DFT results

According to DFT (r2SCAN), MnFeAl2 [Fm-3m] (no spin) has a density of 5.81 g/cm³, a cohesive energy of 3.70 eV/atom and a states at Fermi level of 1.688 per eV per atom.

According to DFT (r2SCAN), the (2 1 1) surface of cubic O4 Pt1 S1 [Im-3m, No. 229] has a surface energy of 0.18 J/m2.

At the DFT (r2SCAN) level, tetragonal Co2 La1 [I41/amd, No. 141] shows an energy of formation of 0.06 eV/atom.

At the DFT (r2SCAN) level, monoclinic O5 Pt2 W1 [Pm, No. 6] (remark: the magnetic order is undecided) shows a largest atomic moment of 0.16 μB, a size of the spin polarisation at Fermi level of 24 % and a lead of parallel spins over the best other order of 0.0 meV per magnetic atom.

According to r2SCAN+U, CuMn3O4 [C2/m] has a largest atomic moment of 3.90 μB, a magnetisation of 0.00 T and a lead of parallel spins over the best other order of -100 meV per magnetic atom.

According to DFT (r2SCAN), rhombohedral Fe1 Hf2 Nb1 [R-3m, No. 166] has a density of 11.33 g/cm³, an energy above competing phases of 59 meV/atom, a cohesive energy of 5.99 eV/atom and a states at Fermi level of 0.65 per eV per atom.

According to DFT (r2SCAN), cubic Laves phase ScCo2 (no spin) has a density of 6.94 g/cm³, a cohesive energy of 4.62 eV/atom and a states at Fermi level of 0.97 per eV per atom.

At the DFT (r2SCAN) level, beta-LiAsSe2 shows a calculated band gap of 0.92 eV. In the lab, it shows a band gap of 1.11 eV (powder).

At the DFT (r2SCAN) level, orthorhombic Mn1 N5 Y4 [Pmmm, No. 47] shows an energy of formation of -1.62 eV/atom.

At the r2SCAN+DMFT at 600 K with a fixed double counting, paramagnetic level, tetragonal Ni2 Pd5 Sn1 [P4/mmm, No. 123] (double counting: fixed, bands: r2scan, kelvin: 600) shows a paramagnet's gap by DMFT of 0.0 eV, a paramagnet's largest lasting local moment along one axis by DMFT of 0.64 μB and a largest instantaneous local moment along one axis by DMFT of 1.05 μB.

According to r2SCAN+rVV10, orthorhombic As2 C1 Ca5 [Pmc21, No. 26] has an energy of formation of -0.86 eV/atom.

According to DFT (r2SCAN), hexagonal Cu1 Ni1 P1 [P-62m, No. 189] has a density of 7.20 g/cm³, an energy above competing phases of 87 meV/atom, a cohesive energy of 4.22 eV/atom and a states at Fermi level of 0.51 per eV per atom.

At the DFT (r2SCAN) level, Au7Sn2C [P-1] shows a net moment of 0.00 μB/atom.

At the DFT-PBEsol level, tetragonal Al1 Fe4 Nb2 Ti1 [P4/mmm, No. 123] shows a bulk modulus of 218 GPa.

According to the RPA on formation and cohesion (on r2SCAN's orbitals), Ti4CO4 [C2/m] has a cohesive energy by the RPA of 6.47 eV per atom.

According to DFT (r2SCAN), hexagonal B1 Fe2 Re3 [P63/mmc, No. 194] has a calculated band gap of 0.00 eV.

According to HSE06+D3, trigonal Bi2 C1 [P-3m1, No. 164] has a calculated band gap of 0.00 eV.

At the DFT (r2SCAN) level, orthorhombic O5 Rh1 Ti1 Y1 [Pbam, No. 55] shows a net moment of 0.00 μB/atom.

According to DFT (r2SCAN), orthorhombic Co1 Fe1 P1 [Pnma, No. 62] has an energy of formation of -0.43 eV/atom.

At the r2SCAN+rVV10 level, rhombohedral Bi1 Cu2 In1 Te4 [R-3m, No. 166] shows an energy of formation of -0.18 eV/atom.

At the DFT (r2SCAN) level, orthorhombic Ca1 Fe1 K1 P4 Ru3 [Pmm2, No. 25] shows a volume of 17.8 Å³/atom.

At the r2SCAN+rVV10 level, FePdAl2 [Fm-3m] shows a bulk modulus of 143 GPa.

According to r2SCAN+rVV10, rhombohedral Ga1 P3 Y2 [R3m, No. 160] has an energy of formation of -1.20 eV/atom.

According to DFT (r2SCAN), EuTiCr3As5 [Cm] (remark: the magnetic order is undecided) has a largest atomic moment of 6.66 μB, a magnetisation of 0.59 T, a size of the spin polarisation at Fermi level of 50 % and a lead of parallel spins over the best other order of -5 meV per magnetic atom.